Within HSE06 hybrid DFT, the (100) orthorhombic MgZn2Se2Te surface (Imm2) (6.2 Å thick layer) is found to have a surface energy of 0.34 J/m². Hg substituting for Ga in InGa2AlSb4 (P-42m) (1 in 8) was studied in BEEF-vdW (remark: doubtful: it includes the strain energy of another functional's geometry), where its energy of substitution equals 1.04 eV. the (100) orthorhombic Cu2SiTe3 surface (Imm2) (6.3 Å thick layer) was studied in r2SCAN meta-GGA, where its surface energy equals 0.31 J/m². Within DFT (PBEsol), a neutral vanadium antisite on the silicon site (6-fold site) in hexagonal TaVSi (P-62m) (27 atoms per supercell) is found to have a density of states N(E) averaged over approximately EF ± 0.4 eV of 0.823 states/eV per atom, a net μ_spin per cell of 0.001 μB and a maximum spin magnetic moment on a single atom of 0.000 μB. Within SevenNet-0 (machine-learned potential), the (100) tetragonal TiSiO4 surface (P-421m) (8.7 Å thick layer) is found to have a surface energy of 0.63 J/m². A nickel substitutional on cobalt in tetragonal FeCoPd6 (P4/mmm) (1 out of 4) was studied in r2SCAN meta-GGA, where its density of states N(E) averaged over approximately EF ± 0.4 eV equals 0.836 states/eV per atom, its degree of spin polarisation around EF equals -47.11 %, its net μ_spin per cell equals 29.24 μB and its maximum spin magnetic moment on a single atom equals 3.500 μB. The (11-20) surface of Sc4Au2AgGa (R-3m) (4.7 Å film) was studied in HSE06 hybrid DFT, where its calculated VBM–CBM gap equals 0.00 eV. A calcium substitutional on barium (site 3 of 3) in 6H-Ba4Ta2O9 (P63/m) (1 out of 8) was studied in SOGGA11 (remark: doubtful: it includes the strain energy of another functional's geometry), where its energy of substitution equals -0.09 eV. Within PET-OMat-S+D3(BJ) (machine-learned potential), monoclinic ScSb3Se4S2 (Pm) is found to have a bulk modulus K of 37 GPa. Within DFT (PBEsol), Zn substituting for Nb in NbS (P3m1) (1 in 18) is found to have an energy of substitution of 1.95 eV. Within EAM (force field), the (001) tetragonal AuCu surface (I41/amd) (12.0 Å thick layer) is found to have a surface energy of 1.43 J/m². Within r2SCAN meta-GGA, the (11-20) hexagonal CaMg6Y2 surface (P6/mmm) (13.5 Å thick layer) is found to have a density of states N(E) averaged over approximately EF ± 0.2 eV of 1.026 states/eV per atom. A neutral missing cadmium atom (site 3 of 5) in monoclinic ordered CdS0.2Te0.8 (Cm) (30 atoms per supercell) was studied in r2SCAN meta-GGA (remark: doubtful), where its net μ_spin per cell equals 0.499 μB and its maximum spin magnetic moment on a single atom equals 0.086 μB. Within PET-OMat-S (machine-learned potential), NbW2Rh3Al6 (Cmmm) is found to have an isotropic shear modulus μ (Hill approximation) of 64.87 GPa, a Young's modulus (Voigt–Reuss–Hill average) of 172.8 GPa, a highest zone-center phonon frequency of the computed cell of 342.6 cm^-1, a ΔH_mix relative to NbRhAl2 (P4/mmm) and WRhAl2 (P4/mmm) of 1.864 meV/atom, a ν_VRH of 0.332 and a longitudinal sound speed in the polycrystalline material of 5.438 km/s. A neutral indium antisite on the gold site in tetragonal TiAuIn2 (P4/mmm) (32 atoms per supercell) was studied in HSE06 hybrid DFT, where its density of states N(E) averaged over approximately EF ± 0.4 eV equals 0.392 states/eV per atom. Within optB88-vdW, the (001) surface of SrPt4Ga2 (P42/mnm) (10.0 Å film) is found to have an electron work function of 4.04 eV. the (001) orthorhombic YNiGe2 surface (Cmcm) (8.3 Å thick layer) was studied in r2SCAN meta-GGA, where its surface energy equals 1.08 J/m². Within SevenNet-0 (machine-learned potential), the (11-20) surface of Ga2AlBAs4 (R3m) (3.9 Å film) is found to have a surface energy of 0.32 J/m². Within HSE06 hybrid DFT, the (101) tetragonal Ba2CaCu2ZnO6 surface (P4/mmm) (3.7 Å thick layer) is found to have an electron work function of 3.73 eV. A neutral missing aluminum atom in hexagonal Ba3AlN3 (P63/m) (42 atoms per supercell) was studied in MS0, where its net μ_spin per cell equals 3.002 μB and its maximum spin magnetic moment on a single atom equals 0.545 μB. Within DFT-LDA, a zinc substitutional on magnesium in cubic Ba3MgO (Pm-3m) (1 out of 8) (remark: doubtful: it includes the strain energy of another functional's geometry) is found to have an energy of substitution of 0.51 eV. Within DD-r2SCANH, a mercury substitutional on gallium in orthorhombic LaGaO3 (Pnma) (1 out of 8) is found to have a calculated largest gap near EF of 3.142 eV, a calculated electronic gap between occupied and empty levels of 1.875 eV, a net μ_spin per cell of 1 μB and a maximum spin magnetic moment on a single atom of 0.271 μB. Experimentally, undoped LaGaO3 (orthorhombic perovskite, Pnma) has a band gap of 4.4 eV. Within HSE06 hybrid DFT, a neutral missing antimony atom in orthorhombic ordered AlAs0.75Sb0.25 (Amm2) (48 atoms per supercell) is found to have a calculated largest gap near EF of 0.993 eV and a calculated electronic gap between occupied and empty levels of 0.000 eV. the (11-20) rhombohedral SrSnO3 surface (R-3c) (8.6 Å thick layer) was studied in HISS, where its ionization potential (IP) equals 7.77 eV. As measured, SrSnO3 (Pnma) has an ionisation energy of 7.923 eV (film, 11 nm, in situ UPS).